[PBE] Nb2InC MAX phase (P63/mmc): length of lattice vector a = 3.187 Å, lattice parameter c = 14.46 Å; vs lab value: a = 3.172, c = 14.37 Å (powder)